First-principles data

Formula	Space group	System	Functional	Remark	Result	experimental value
Ti2SiN	R-3m	-	DFT (r2SCAN)	-	volume 12.5 Å3/atom	-
Sn2Ta	P6_422	(0001) slab, slab thickness = 12.3 Å	hybrid DFT (HSE06)	-	E_vac − E_F 4.29 eV	-
PdCsCl3	Ibam	-	hybrid DFT (HSE06)	-	formation energy -1.32 eV/atom	-
Ga2Ni4Y2Sr	C2/m	(110) slab, slab thickness = 7.6 Å	vdW-DF2	-	E_vac − E_F 3.70 eV	-
Pb3Au	I-42m	(100) slab, slab thickness = 9.0 Å	DFT (PBEsol)	-	E_vac − E_F 3.87 eV	-
Al2Pd	-	thin film exposing the (110) face, about 15 Å thick, with cadmium in place of the outermost aluminum	DFT (r2SCAN)	doubtful	density of states within about 0.2 eV of the Fermi energy 0.420 states/eV per atom	-
CoCrO4 (cobalt chromate)	Cmcm	-	WC	-	net magnetic moment μ 0.12 Bohr magnetons per atom	-
TaW5Mo6	Immm	neutral Mo vacancy (next to 2 Ta and 6 W), 24-atom cell	hybrid DFT (HSE06)	-	density of states within about 0.4 eV of the Fermi energy 0.390 states/eV per atom	-
Ga4InN4Sb	Imm2	-	PET-OMat-S (machine-learned potential)	-	volume 15.2 Å3/atom	-
V2TiSe6	C2/m	2D sheet, 2 monolayers	r2SCAN+D3(BJ)	-	E_vac − E_F 5.55 eV	-
IrNi	R-3m	(10-10) surface, 4.6 Å film	DFT (r2SCAN)	-	average distance from each atom to its closest neighbor 2.443 Å; film thickness (nucleus to nucleus) 3.567 Å; min. internuclear distance 2.372 Å	-
Cd3HgSe2Te2	Pm	Sb substituting for Se (next to 3 Cd and 1 Hg), 1 in 8	PBEsol+D3(BJ)	doubtful	total spin magnetic moment of the cell 0.442 μ_B; highest spin magnetic moment among all atomic sites 0.152 μ_B	-
Zr2GaSeS3	C2/m	-	DFT (r2SCAN)	-	density of states within about 0.4 eV of the Fermi energy 0.316 states/eV per atom	-
Sn3Ge4Si5	Pm	neutral Si vacancy (site 4 of 5), 24-atom cell	DFT (LDA)	-	calculated energy gap between occupied and unoccupied states 0.000 eV	-
Na3ScF6 (sodium hexafluoroscandate)	P2_1/c	(001) slab, slab thickness = 12.2 Å	HISS	-	calculated smallest valence-to-conduction band gap at the same k-point 9.258 eV	-
Ni3Si4	R-3m	(11-20) slab, slab thickness = 9.0 Å	DFT (PBEsol)	-	surface energy σ 1.85 J m-2	-
NiO (nickel oxide)	R-3m	Pb_Ni, substitution level 1/14	hybrid DFT (HSE06)	-	calculated largest eigenvalue gap in the neighborhood of the Fermi level 2.876 eV; calculated energy gap between occupied and unoccupied states 2.876 eV; total spin magnetic moment of the cell 2 μ_B; highest spin magnetic moment among all atomic sites 1.712 μ_B	undoped NiO (R-3m): band gap 4.0 eV (powder, O K-edge x-ray emission and absorption)
Nb3Mo3AgAl	R3	neutral Ag-on-Mo antisite, 32-atom cell, from the pure elements	DFT (PBEsol)	-	defect formation energy 0.45 eV	-
InPd2Sb	P2_1/c	(100) slab, slab thickness = 7.9 Å	r2SCAN+SOC	-	E_vac − E_F 4.34 eV	-
KZrSe2F	P21/m	S substituting for Se (5-fold site), 1 in 16	PET-OMAD-S (machine-learned potential)	-	substitution energy -0.37 eV	-
InPt2Gd	P6_3/mmc	(10-10) slab, slab thickness = 11.8 Å	DFT (r2SCAN)	-	density of states within about 0.2 eV of the Fermi energy 0.467 states/eV per atom; spin polarisation of the electronic states near the Fermi level 5.48 %; highest spin magnetic moment among all atomic sites 6.884 μ_B	-
SrS3 (strontium trisulfide)	Aea2	(010) slab, slab thickness = 12.1 Å	HISS	-	calculated smallest valence-to-conduction band gap at the same k-point 2.710 eV	-
ZnO (zinc oxide)	P3m1	V_O⁰ (site 1 of 6), O-rich environment, 36 atoms per supercell	rev-vdW-DF2	doubtful: it includes the strain energy of another functional's geometry	defect formation energy 3.74 eV	-
Cu4C4N4TeSeS2	Cm	-	r2SCAN+SOC	doubtful: it includes the strain energy of another functional's geometry	formation energy 0.21 eV/atom	-
AgCa5	C2/m	-	hybrid DFT (HSE06)	doubtful: it includes the strain energy of another functional's geometry	formation energy -0.06 eV/atom	-
ZnSr2Ba	C2/m	In_Zn, substitution level 1/8	r2SCAN+SOC	-	density of states within about 0.4 eV of the Fermi energy 0.958 states/eV per atom	-
Ni3Ir	P4/mmm	(110) slab, slab thickness = 7.3 Å	DFT (r2SCAN)	-	density of states within about 0.2 eV of the Fermi energy 1.157 states/eV per atom; spin polarisation of the electronic states near the Fermi level -54.52 %; highest spin magnetic moment among all atomic sites 1.065 μ_B	-
RhTeCl	C2/m	-	r2SCAN+D3(BJ)	-	calculated band gap 0.92 eV	band gap 0.7 eV (295 K, transmission EELS excitation onset)
SrB2PbS6	P-1	-	DFT (PBEsol)	-	volume 23.4 Å3/atom	-
RhAu3Cu4	C2/m	(100) surface, 4.0 Å film	N12	-	density of states within about 0.2 eV of the Fermi energy 0.546 states/eV per atom	-
Cd2HgZnS4	P-4m2	Te substituting for S (next to 2 Cd and 2 Hg), 1 in 16	DFT (r2SCAN)	-	lattice parameter along the a axis 4.092 Å; length of lattice vector c 11.73 Å; average nearest-neighbor distance at the 4-coordinate dopant site 2.764 Å; volume change per atom 2.085 %	-
Sn3C5	P-43m	-	DFT (PBEsol)	-	volume 12.8 Å3/atom	-